Q: What does DFT (r2SCAN) give for HgZnCd2Te4 (space group No. 25)?
A: The energy of formation is -0.46 eV per atom.

Q: What does HSE03 give for ScCo2Al (space group No. 225) (lattice fixed to that of ScCo2Sn)?
A: The net moment is 0.82 μB per atom.

Task: estimate the DFT-PBEsol result for MgAgCu (space group No. 129) (remark: doubtful: it relaxed to a cell whose proportions differ from the given one's by over 8%).
Answer: energy of formation -0.09 eV per atom

Task: estimate the SG4 result for SrMgCuSi2 (space group No. 119).
Answer: density of states within about 0.2 eV of the Fermi level 0.234 states/eV per atom

Q: What does SCAN+rVV10 give for YCo2Ag (space group No. 123) (lattice fixed to that of ScCo2Ag) (remark: doubtful: it relaxed to a cell whose proportions differ from the given one's by over 8%)?
A: The density of states within about 0.2 eV of the Fermi level is 0.529 states/eV per atom, the mean Fermi velocity is 3.687 10⁵ m/s, the spin polarisation near the Fermi level is -35.47 % and the largest spin moment on one atom is 1.362 μB.

Task: estimate the DFT (r2SCAN) result for Sr3CaSe8 (space group No. 3) (uniaxially strained by +2.4% along [001]).
Answer: lowest optical phonon at the zone centre (negative if imaginary) 53.46 cm⁻¹

Q: What does PET-MAD-S 1.6 (machine-learned potential) give for Sr3NF3 (space group No. 11)?
A: The shear modulus (Hill average) is 33.44 GPa, the Young's modulus (Hill average) is 84.07 GPa, the Poisson's ratio (Hill average) is 0.257, the longitudinal speed of sound in a polycrystal is 4.909 km/s, the transverse speed of sound in a polycrystal is 2.807 km/s and the elastic Debye temperature is 350.1 K.

Task: estimate the r2SCAN-L result for YZn2AlSi (space group No. 44).
Answer: volume 17.5 Å³ per atom

Task: estimate the DFT (LDA) result for La6InAgZn4 (space group No. 139) (lattice fixed to that of Y6InAgZn4).
Answer: density of states within about 0.4 eV of the Fermi level 0.823 states/eV per atom

Task: estimate the rVV10 result for Te2O2SeS (space group Pm).
Answer: volume 20.2 Å³ per atom

Task: estimate the DFT (r2SCAN) result for Sc4TiO8 (space group No. 12) (+1.5% equibiaxial strain in (010)).
Answer: lattice constant a 12.14 Å, lattice constant b 3.087 Å, lattice constant c 10.28 Å, density 3.650 g/cm³, mean distance to the nearest neighbour 2.007 Å and shortest distance from O to its first shell of neighbours 1.989 Å

Q: What does DFT-PBEsol give for Ba4Pd4Te3Se (space group No. 44)?
A: The calculated band gap is 0.00 eV.

Task: estimate the hybrid DFT (HSE06) result for Pt (space group No. 194).
Answer: volume 15.2 Å³ per atom
Experiment gives Pt (Fm-3m) a volume of 15.09 Å³/atom (diffraction).

Q: What does HSE12s give for Hf2N (space group No. 166) (remark: doubtful: it includes the strain energy of another functional's geometry)?
A: The energy relative to the P-3m1 structure is 118.7 meV/atom.

Task: estimate the DFT-PBEsol result for α-CdP2 ((001)-plane biaxial strain: +2.4%, cell clamped out of plane).
Answer: lowest optical phonon at the zone centre (negative if imaginary) 56.87 cm⁻¹

Task: estimate the DFT (r2SCAN) result for Cu2HgSnSSe3 (space group No. 8).
Answer: calculated band gap 0.00 eV

Task: estimate the DFT (LDA) result for SrCdZnSi2 (space group I-4m2).
Answer: density of states within about 0.2 eV of the Fermi level 0.209 states/eV per atom

Q: What does DFT-PBEsol give for La2IrNi2 (space group No. 71)?
A: The bulk modulus is 108 GPa.

Task: estimate the DFT (r2SCAN) result for ZrTaSnTe6 (space group P3m1).
Answer: density of states within about 0.2 eV of the Fermi level 0.432 states/eV per atom

Q: What does DFT-PBEsol give for K2S (space group Fm-3m)?
A: The volume is 33.0 Å³ per atom.
Experiment gives it a volume of 33.65 Å³/atom (diffraction).

Q: What does DFT (r2SCAN) give for Mo2RhC (space group No. 194)?
A: The density is 9.841 g/cm³, the mean distance to the nearest neighbour is 2.256 Å, the lattice constant a is 3.012 Å, the lattice constant c is 13.18 Å and the mean distance from the Mo site to its 3 nearest neighbours is 2.090 Å.

Task: estimate the hybrid DFT (HSE06) result for PtRhCuAl (space group No. 131).
Answer: energy of formation -0.78 eV per atom

Q: What does r2SCAN+D3(BJ) give for CaAl4As4Se (space group R3m) (remark: doubtful: it includes the strain energy of another functional's geometry)?
A: The energy of formation is -0.81 eV per atom.

Task: estimate the rVV10 result for TiVTaS6 (space group No. 156) (lattice fixed to that of TiSnTaS6).
Answer: lowest optical phonon at the zone centre (negative if imaginary) -145.3 cm⁻¹

Q: What does DFT-PBEsol give for BaIn2 (space group Fd-3m)?
A: The density of states within about 0.2 eV of the Fermi level is 0.630 states/eV per atom, the shear modulus (Hill average) is 25.26 GPa, the Young's modulus (Hill average) is 62.21 GPa, the elastic constant C11 is 72.61 GPa, the elastic constant C12 is 21.56 GPa and the elastic constant C44 is 25.09 GPa.

Q: What does HISS give for CaPd2PSi (space group No. 107) (lattice fixed to that of CaPd2PAs)?
A: The density of states within about 0.2 eV of the Fermi level is 0.306 states/eV per atom.

Q: What does DFT (LDA) give for RbYS2 (space group R-3m)?
A: The volume is 25.6 Å³ per atom.
When it is measured, the volume is 26.95 Å³/atom (302 K, diffraction).

Task: estimate the DFT-PBEsol result for Y2PtAg (space group No. 225).
Answer: energy of formation -0.77 eV per atom

Task: estimate the M08-HX result for otavite (CdCO3) (space group No. 167).
Answer: calculated smallest direct gap 8.806 eV

Task: estimate the hybrid DFT (HSE06) result for CdN6 (space group No. 5).
Answer: density 2.969 g/cm³, mean distance to the nearest neighbour 1.310 Å, lattice constant a 13.95 Å, lattice constant c 5.615 Å, β of the conventional cell 105.1 ° and mean distance from the Cd site to its 4 nearest neighbours 2.270 Å
In the lab, CdN6 (orthorhombic, Pbca) shows a density of 3.24 g/cm³ (298 K).

Task: estimate the DFT (r2SCAN) result for BaMg2In2 (space group No. 139).
Answer: density of states within about 0.2 eV of the Fermi level 0.482 states/eV per atom

Q: What does DFT-PBEsol give for Pt4Al (space group No. 87)?
A: The density of states within about 0.4 eV of the Fermi level is 0.903 states/eV per atom and the highest zone-centre vibration of the computed cell is 236.6 cm⁻¹.